Calculated properties

According to DFT (r2SCAN), KCm(NH2)4 in C2/c has a mean electron mass of 0.47 m_e.
According to r2SCAN+rVV10, KCuHg2Br6 in P1, triclinic has an energy above hull of 52 meV/atom, a cohesive energy of 2.29 eV/atom, a density of 5.13 g/cm³ and a formation energy with spin-orbit coupling of -0.748 eV/atom.
At the DFT (r2SCAN) level, Y4Pd12P in Im-3m, cubic shows an interband ε2 (3 eV) of 14 and an interband ε2 (5 eV) of 7.9.
At the r2SCAN+SOC level, SrCaGeS4 in P2_1/m, monoclinic shows a valence spin splitting of 0.00 meV, a valence spin splitting coefficient α of 0.00 eV Å, a conduction spin splitting of 0.00 meV and a conduction spin splitting coefficient α of 0.00 eV Å.
At the DFT (r2SCAN) level, Pd5PtIn2 in Pbam, orthorhombic shows a unscreened plasma energy of free electrons of 4.61 eV, a least unscreened plasma energy over polarisations of 4.52 eV, a plasmonic quality −ε1/ε2 at 633 nm of 0.37, a sunlight absorbed by an opaque piece of 36 %, a daylight through a 10 nm film of 19 % and a width of hyperbolic range of 0.00 eV.
According to DFT (r2SCAN), Zr3CoGa3 in C2/m has a states at the Fermi level per eV per atom of its element (Zr 4d) of 0.81, a states at the Fermi level per eV per atom of its element (Co 3d) of 0.60, a states at the Fermi level per eV per atom of its element (Ga 4s) of 0.009 and a states at the Fermi level per eV per atom of its element (Ga 4p) of 0.16.
At the DFT (r2SCAN) level, Ce2PtGa in Amm2 shows a calculated band gap with spin-orbit coupling of 0.00 eV.
According to DFT (r2SCAN), TaPdAu in Imm2, orthorhombic has a volume of 16.3 Å³/atom.
According to r2SCAN+rVV10, CuTaPS5 in P-1, triclinic has a bulk over shear modulus of 1.67, a longitudinal sound speed of 3.34 km/s, a transverse sound speed of 1.93 km/s, a mean sound speed of 2.14 km/s, a Debye temperature of 231 K and a minimum lattice thermal conductivity of 0.52 W/(m K).
At the r2SCAN+rVV10 level, Y5Sb4Te in Immm shows an interband ε2 (3 eV) of 10 and an interband ε2 (5 eV) of 10.
At the DFT (r2SCAN) level, RbNaOsF6 in P312 shows a volume of 18.5 Å³/atom.
According to DFT (r2SCAN), ordered Ba0.75Sr0.25Y2CuO5 in Pm, monoclinic has a bulk modulus of 133 GPa.
According to r2SCAN+U, NiMnTaO6 in P4_2nm, tetragonal has a magnetisation of 0.51 T and a spin polarisation at Fermi level of 78 %.
At the DFT (r2SCAN) level, RhCu5 in C2/m, monoclinic shows an elastic constant (C46) of -8.9 GPa.
According to DFT (r2SCAN), CrAu4 in I4/m has a largest spin moment within a sphere of 3.78 μB. Measurements on CrAu4 (I4/m) find an ordered moment of 3.2 μB (Au4X structure, for Cr, literature magnetic measurement).
According to r2SCAN+rVV10, Tl2HgSiS4 in I-42m, tetragonal has a mean Bader basin volume (Tl) of 26.5 Å³, a mean Bader basin volume (Hg) of 23.1 Å³, a mean Bader basin volume (Si) of 5.9 Å³ and a mean Bader basin volume (S) of 27.9 Å³.